{"formula": "AgZn2InTe4", "sg": "I-42m", "case": "holes", "xc": "HSE06 + spin-orbit coupling", "Seebeck coefficient α for a doping density of 1e+18/cm³ at 300 K [μV K⁻¹]": 414, "Seebeck coefficient α for a doping density of 1e+19/cm³ at 300 K [μV K⁻¹]": 238, "Seebeck coefficient α for a doping density of 1e+20/cm³ at 300 K [μV K⁻¹]": 104, "Seebeck coefficient α for a doping density of 1e+21/cm³ at 300 K [μV K⁻¹]": 28}
{"formula": "SrYCuS3", "sg": "P21/m", "case": "at 300 K", "xc": "r2SCAN meta-GGA", "ω at 50% κph accumulation [cm^-1]": 46, "ω at 90% κph accumulation [cm^-1]": 136}
{"formula": "pyrite-type SiP2", "sg": "Pa-3", "xc": "r2SCAN meta-GGA", "remark": "without LO-TO splitting", "ω_max(Γ) [cm^-1]": 489, "expt.": "highest zone-centre phonon = 485 cm⁻¹ (Raman scattering)"}
{"formula": "rhombohedral ScBiS3", "sg": "R3c, No. 161", "xc": "r2SCAN + spin-orbit coupling", "remark": "The undoped crystal's own electrons and holes change the coefficient by 10 μV/K or more up to 10¹⁸ per cm³ at 900 K, and the second set's often at heavier doping and lower temperature too. Those values hang on the gap, and on giving electrons and holes the same relaxation time. r2SCAN usually makes a gap too narrow. HSE06 gives these bands a gap of 1.61 eV", "relaxation-time-normalized electrical conductivity of the undoped crystal at 600 K [×10¹⁸ per Ω m s]": 7e-05, "relaxation-time-normalized electrical conductivity of the undoped crystal at 900 K [×10¹⁸ per Ω m s]": 0.0059}
{"formula": "tetragonal In2Se3", "sg": "I4_1md, No. 109", "case": "T = 300 K", "xc": "r2SCAN+rVV10", "cubic-to-harmonic force ratio in percent at classical thermal displacements": 21, "100 × τ_4ph⁻¹/τ_total⁻¹ for heat-carrying modes": 36, "percentage of lattice thermal conductivity from wave-like tunnelling": 9}
{"formula": "YPdAuSi2", "sg": "I-4m2", "xc": "r2SCAN meta-GGA", "free-carrier plasma frequency [eV]": 5.5, "⟨v_F²⟩^(1/2) [×10⁶ m/s]": 0.82, "Fermi-level density of states g(EF) summed over spin [per eV per atom]": 0.30, "λe-ph": 0.34, "electron–phonon transport coupling constant λtr": 0.35, "energy below which phonons contribute 50% of the transport coupling constant λtr [meV]": 14}
{"formula": "tetragonal AuNa3O2", "sg": "P4_2/mnm, No. 136", "xc": "r2SCAN meta-GGA", "static k value": 7.1}
{"formula": "Bi2SnTe4", "sg": "R-3m", "case": "at 300 K", "xc": "r2SCAN+rVV10", "lattice thermal conductivity κL in the a direction [W m⁻¹ K⁻¹]": 1.4, "phonon thermal conductivity along b [W m⁻¹ K⁻¹]": 1.4, "κL along c [W m⁻¹ K⁻¹]": 0.59}
{"formula": "tetragonal Ag2BaSiSe4", "sg": "I-42m, No. 121", "xc": "HSE06 + spin-orbit coupling", "thermoelectric power of the undoped crystal parallel to the a axis at 600 K [μV K⁻¹]": -407, "thermoelectric power of the undoped crystal parallel to the a axis at 900 K [μV K⁻¹]": -285, "thermopower S (undoped, c direction, 600 K) [μV K⁻¹]": -431, "thermopower S (undoped, c direction, 900 K) [μV K⁻¹]": -292}
{"formula": "MnSiN2", "sg": "Pna21", "xc": "r2SCAN and HSE06", "frequency of the highest polar LO mode [cm^-1]": 1002}
{"formula": "cubic ordered Mg0.75Zn0.25S", "sg": "P-43m, No. 215", "xc": "r2SCAN meta-GGA", "remark": "signs depend on the cell's orientation", "optical-phonon contribution to the Pockels tensor element r41 [pm/V]": 0.34}
{"formula": "hexagonal Rh6LaGe4", "sg": "P-6m2, No. 187", "xc": "r2SCAN meta-GGA", "a-axis resistivity at 300 K [micro-ohm cm]": 31, "electrical resistivity along the c axis at 300 K [micro-ohm cm]": 23}
{"formula": "orthorhombic AgVO5Se", "sg": "Pbcm, No. 57", "xc": "r2SCAN meta-GGA", "bulk modulus [GPa]": 43}
{"formula": "tetragonal ZnRhZr4", "sg": "P4/mmm, No. 123", "xc": "r2SCAN meta-GGA", "percent a-axis strain at 1% volumetric strain": 0.28, "percent expansion of the c axis for 1% volume expansion": 0.44}
{"formula": "orthorhombic PdCuO2", "sg": "Pmna, No. 53", "xc": "r2SCAN meta-GGA", "dω/dP of the highest-frequency phonon [cm-1/GPa]": 5.0, "Grueneisen coefficient of the highest-lying vibrational mode": 1.32, "lowest mode gamma of vibrations at 50 cm-1 or higher": 0.0, "bulk modulus [GPa]": 166}
{"formula": "ZnAlAsSe", "sg": "R3m", "xc": "r2SCAN meta-GGA", "remark": "signs depend on the cell's orientation", "d15 [pC/N]": 1.3, "d22 [pC/N]": 0.4, "d31 [pC/N]": 0.5, "d33 [pC/N]": 0.3}